Computed values

Compound, Symmetry, System, Method, Remark, Result, expt.
Tl3AsS3, R3m, "Si substituting for As, 1 in 4", MACE-MPA-0 (machine-learned potential), -, substitution energy -0.52 eV, -
SnGe₃S₆Se₂, "R3̄m, no. 166", -, DFT (LDA), -, energy relative to the composition-weighted average of Sn₂S₃Se and Ge₂S₃Se in their R3̄m forms 7.371 meV atom⁻¹; VRH Poisson's ratio 0.256; polycrystalline longitudinal elastic wave velocity vl 4.437 km/s; polycrystalline transverse sound velocity 2.542 km/s; Debye temperature (elastic) 308.3 K, -
TaSeTe, "R3m, no. 160", "2D form, layer count 4", optB88-vdW, doubtful, work function 5.39 eV, -
Si₆GeCSn₄, "Pm, no. 6", "Al substitutional on Si (site 2 of 6), 8.33% Al substitution", AM05, doubtful, density of states within about 0.4 eV of the Fermi energy 0.175 states/eV per atom, -
AlGaAs₂, "Cm, no. 8", -, DFT (LDA), -, "calculated direct gap Eg,dir 0.957 eV", -
YAuSn, "P6₃mc, no. 186", -, DFT-PBE, -, calculated Eg 0.00 eV, -
ZrO2, P42/nmc, "(100) surface, 3.6 Å film", PBE0@PBE, -, "calculated direct gap Eg,dir 6.232 eV", "ZrO2 (tetragonal, P42/nmc): smallest direct gap 5.87 eV (film, nanostructure, 5 nm layers in Al2O3 nanolaminate, Al2O3 absorption subtracted, optical transmission and reflection)"
Na2MgCl4, Pbam, -, SevenNet-l3i5 (machine-learned potential), -, formation enthalpy -1.86 eV/atom, -
Mg₂ZnHgSeTe₃, "Aem2, no. 39", -, MACE-MPA-0 (machine-learned potential), -, average volume per atom 32.2 Å³/atom, -
Pb₂SSe, "P4/mmm, no. 123", "I substitutional on Se, 10% I substitution", DFT-PBEsol, -, a-axis lattice constant 4.268 Å; lattice constant c 6.047 Å; mean distance between the dopant and its 6 nearest neighbours 3.211 Å; relative variation of the volume per atom 1.650 %, -
PbGe3, P3m1, "(11-20) surface, 10.5 Å film", DFT-PBEsol, -, density of states within about 0.2 eV of the Fermi energy 0.321 states/eV per atom, -
tetragonal PbTiO3, P4mm, -, MACE-MPA-0 (machine-learned potential), -, average volume per atom 14.4 Å³/atom, volume 12.63 Å³/atom (diffraction)
CuPt-ordered InGaP2, R3m, -, DFT-PBEsol, -, average volume per atom 22.7 Å³/atom, -
HfSnO4, Cmmm, "(010) surface, 6.9 Å film", DFT-PBE, -, ionization potential (IP) 7.53 eV, -
hexagonal close-packed zinc metal (101̄0), -, 6.8 Å thick film, DFT-PBEsol, doubtful, density of states within about 0.4 eV of the Fermi energy 0.321 states/eV per atom, -
SnGeSe₂, "P2₁/m, no. 11", "2D form, 1L", rev-vdW-DF2, doubtful, cleavage energy 0.46 J/m2, -